DFT results

Formula; Space group; Case; Functional; Remark; Computed electronic band gap [eV]; measured
As1 B2 Ga1 Sb2; #44; -; PBEsol0; -; 1.69; -
thallium iodide; #216; -; HSE06@PBE; -; 3.18; TlI (Cmcm): band gap 2.8 eV
Ag3PO4; P-43n; -; DFT (PBEsol); doubtful: the gap is so narrow that the bands may be crossed or inverted; 0.06; -
Pt2 Ta1 Te6; #12; -; r2SCAN+D3(BJ); -; 0.00; -
boron antimonide; -; freestanding sheet, ε_biax = +2% in plane; DFT (r2SCAN); -; 0.51; -
lanthanum yttrium oxide; #156; -; GW (G0W0@PBE); -; 5.65; -
LaLuAl2O6; Imm2; -1.5% biaxial strain in the (100) plane; HSE06@PBE; -; 6.32; -
4H-silicon carbide; -; under 9 GPa; HSE06@PBE; -; 3.22; SiC (4H, P63mc) at ambient pressure: band gap 3.27 eV
VRuO4; Cmmm; +2.4% uniaxial strain along [001], other dimensions held; DFT (r2SCAN); -; 0.00; -
ordered Ni₃Ga₀.₅Al₀.₅; #123; +1% biaxial strain parallel to (001); DFT (PBEsol); -; 0.00; -
Al3 In2 N8 Sc3; #8; +0.75% biaxial strain parallel to (010); DFT (PBE); -; 1.86; -
Cd2 Mg3 O8 Zn3; #156; -; HSE06@PBE; -; 2.18; -
Ba2 Ga1 Te5 Y1; #36; uniaxial strain ∥ [001]: -2.4%; HSE06@PBE; -; 0.89; unstrained Ba2 Ga1 Te5 Y1 (Cmc21): band gap 1.08 eV (powder, diffuse reflectance)
marcasite-type ruthenium ditelluride; #58; uniaxial strain ∥ [100]: +2.4%; HSE06@PBE; -; 0.76; unstrained RuTe2 (phase not stated): band gap 0.25 eV
InBN2; P3m1; -; DFT (PBEsol); -; 0.81; -
silver chromium diselenide; #160; -; DFT (PBEsol); -; 0.28; band gap 0.5 eV (ordered layered phase, single crystal, optical conductivity from reflectivity)
O9 P2 Te2; #9; uniaxial strain ∥ [100]: +1.5%; DFT (PBE); -; 3.62; unstrained O9 P2 Te2 (Cc): band gap 4.3 eV
Al4P3As; I-42m; +0.5% biaxial strain in the (001) plane; HSE06@PBE; -; 2.10; -
ordered Hg₀.₅Zn₀.₅S; #156; -1.6% biaxial strain parallel to (0001); PBE0@PBE; -; 1.88; -
W4Se3Te5; P3m1; -0.8% biaxial strain in the (0001) plane; DFT-LDA; -; 0.65; -
Au1 I1 In1 N1; #160; -; r2SCAN+D3(BJ); -; 0.00; -
WMoS2Se2; P-6m2; +2% uniaxial strain along [1-100]; GW (G0W0@PBE); doubtful; 1.15; WMoS2Se2 (alloy, P63/mmc): optical gap 1.74 eV (nanostructure, UV-Vis absorbance)
AsI3; R-3; at 1 GPa; DFT (r2SCAN); -; 2.15; AsI3 (R-3) at ambient pressure: band gap 2.08 eV (293 K, indirect, optical absorption)
elpasolite cesium silver antimony chloride; -; shear strain of +5.4% between the [110] and [001] directions; BLYP; -; 1.47; -